Computed values

Calculations on rock-salt ZrS (Fm-3m) with DFT (PBEsol) yield a D(E) averaged from about 0.2 eV below to about 0.2 eV above E$_{F}$ of 0.659 states/eV per atom and a mean Fermi velocity ⟨v$_{F}$⟩ of 8.288 10⁵ m/s. With MACE-MPA-0 (machine-learned potential), we obtain for AlY$_{2}$LuO$_{6}$ (P3m1, trigonal) a formation energy of -3.3 eV atom⁻¹. With DFT (PBEsol), we obtain for Ir$_{2}$Si$_{3}$ (P6$_{3}$/mmc, hexagonal) (remark: without LO-TO splitting) an ω$_{max}$(Γ) of 380 1/cm. Calculations on Sc$_{2}$PBi (P6$_{3}$/mmc, hexagonal) (at p = 1 GPa) with r2SCAN meta-GGA yield a D(E) averaged from about 0.2 eV below to about 0.2 eV above E$_{F}$ of 0.438 states/eV per atom. Calculations on V$_{4}$Mo$_{2}$N$_{3}$ (C2, monoclinic) with DFT (PBEsol) yield a Debye temperature from elastic constants of 659.5 K. Calculations on VTa (Cmmm, orthorhombic) with HISS yield a theoretical bandgap energy of 0.0 eV. With HSE06 hybrid DFT, we obtain for Al5As2Sb3 (R-3m) a theoretical bandgap energy of 0.0 eV. Calculations on Sr3Lu4O9 (R3) with r²SCAN+D3(BJ) yield an ε$_{∞}$ (isotropic average) of 3.739, a static refractive index n(0) averaged over directions of 1.933 and a birefringence (n$_{e}$ − n$_{o}$) of 0.028. With DFT (PBEsol), we obtain for FeCoB2 (Imm2) a formation energy of -0.3 eV atom⁻¹. With DFT (PBEsol), we obtain for Li$_{2}$MnSnSe$_{4}$ (I$\bar{4}$, tetragonal) ((001) plane strained biaxially by +3%, remaining dimensions unchanged) a magnetic moment per atom of 0.0 Bohr magnetons per atom. With DFT (PBEsol), we obtain for NbAs (I4$_{1}$md, tetragonal) ((100) biaxial strain, ε = +2.4%) an atomic volume of 18 A^3/atom. In experiments on unstrained NbAs (I41md), the volume is 17.39 Å³/atom (diffraction). With r²SCAN+SOC, we obtain for AlSc2Zr (P4/mmm) (on the lattice of MgSc2Zr) a D(E) averaged from about 0.2 eV below to about 0.2 eV above E$_{F}$ of 0.929 states/eV per atom and a mean Fermi velocity ⟨v$_{F}$⟩ of 2.564 10⁵ m/s.